| Crystal | Symmetry | System | Method | Remark | Result | experiment |
|---|---|---|---|---|---|---|
| NbGe2 | P3212 | neutral Ge-on-Nb antisite, 27-atom cell | GGA-PBEsol | doubtful: the average over energy may be far from the value at the Fermi level itself, and can even change the other way | mean density of states in a window of roughly ±0.4 eV centred on EF 0.370 states/eV per atom | - |
| TiSiGe | No. 13 | (001) surface plane, 8.4 Å film | GGA-PBEsol | - | nearest-neighbor distance averaged over all atoms 2.518 Å; film thickness measured between the outermost atomic centers 7.484 Å; shortest interatomic contact 2.467 Å | - |
| Ta2O5 | Cmmm | (010) surface, 13.1 Å film | SCAN | - | VBM depth below vacuum 5.91 eV | - |
| AuSb2 | Pa-3 | (001) surface, 10.0 Å film | GGA-PBEsol | - | nearest-neighbor distance averaged over all atoms 2.706 Å; film thickness measured between the outermost atomic centers 8.071 Å; shortest interatomic contact 2.685 Å | - |
| ZnBeO2 | No. 156 | (11-20) surface plane, 5.9 Å film | optB86b-vdW | doubtful: it includes the strain energy of another functional's geometry | specific surface energy 0.86 J/m2 | - |
| VTiO4 | No. 31 | - | r²SCAN | - | net magnetization 0.17 Bohr magnetons per atom | - |
| MoSTe | No. 164 | 2D sheet, 4 layers | LDA | - | VBM depth below vacuum 5.30 eV | - |
| ordered Hg0.5Zn0.5S | No. 156 | - | PET-OMat-S (machine-learned potential) | - | volume per atom 23.4 Å³ per atom | - |
| TiO2(B) | C2/m | (001) surface, 12.5 Å film | GGA-PBEsol | - | VBM depth below vacuum 6.96 eV | TiO2 (P42/mnm): ionisation energy 7.36 eV (single crystal, (001) face, photoelectron spectroscopy) |
| ordered SnS0.5Te0.5 | No. 166 | (11-20) surface plane, 8.5 Å film | HSE | - | calculated smallest direct gap 1.153 eV | - |
| Co2MgS4 | No. 227 | iodine incorporated on the sulfur sublattice, 1 in 16 | rSCAN | doubtful | total spin magnetic moment of the cell 0.998 μ_B | - |
| SbPbAsO6 | No. 149 | - | GGA-PBE | - | Debye temperature from elastic constants 367.3 K | - |
| NbHfS4 | No. 164 | bismuth incorporated on the sulfur sublattice (next to 3 Nb), 6.25% Bi | rev-vdW-DF2 | - | mean density of states in a window of roughly ±0.4 eV centred on EF 0.347 states/eV per atom | - |
| Sn3ZrS8 | No. 166 | selenium incorporated on the sulfur sublattice (next to 3 Sn), 1 in 16 | GGA-PBEsol | - | substitution energy 0.16 eV | - |
| Ag2LiGe | No. 225 | (110) surface plane, 9.1 Å film | GGA-PBE | - | specific surface energy 0.66 J/m2 | - |
| RuCoGeSi | No. 99 | (110) surface plane, 8.8 Å film | GGA-PBEsol | - | mean density of states in a window of roughly ±0.2 eV centred on EF 0.897 states/eV per atom | - |